First-principles data

## LiDyTi2O6 (space group R3)
r2SCAN meta-GGA results
volume per atom: 10.9 A^3/atom

## K2Pb2S3 (space group C2/c)
r2SCAN meta-GGA results
volume per atom: 33.7 A^3/atom

## Li3NbS4 (space group I-42m)
r2SCAN meta-GGA results
volume per atom: 21.8 A^3/atom

## Zr2TiTc2 (space group I4/mmm)
DFT-LDA results
volume per atom: 16.5 A^3/atom

## Eu3MgSi2O8 (space group C2/c)
r2SCAN meta-GGA results
volume per atom: 12.7 A^3/atom

## La6YTh (space group Fm-3m)
r2SCAN meta-GGA results
volume per atom: 35.7 A^3/atom

## CaInTe2 (space group I41/amd)
r2SCAN+rVV10 results
volume per atom: 31.3 A^3/atom

## Nb3AsTe3 (space group P63/m)
r2SCAN+rVV10 results
volume per atom: 24.0 A^3/atom

## Ag4SbSe4Br (space group I-4)
r2SCAN+rVV10 results
volume per atom: 25.7 A^3/atom

## FeRu3 (space group P63/mmc)
r2SCAN meta-GGA results
volume per atom: 13.1 A^3/atom

## RbK(BF4)F (space group P3m1)
GGA-PBEsol results
volume per atom: 16.0 A^3/atom

## PdBr2 (space group P21/c)
rev-vdW-DF2 results
volume per atom: 26.2 A^3/atom
measured: PdBr2 (C2/c): volume = 27.39 Å³/atom (diffraction)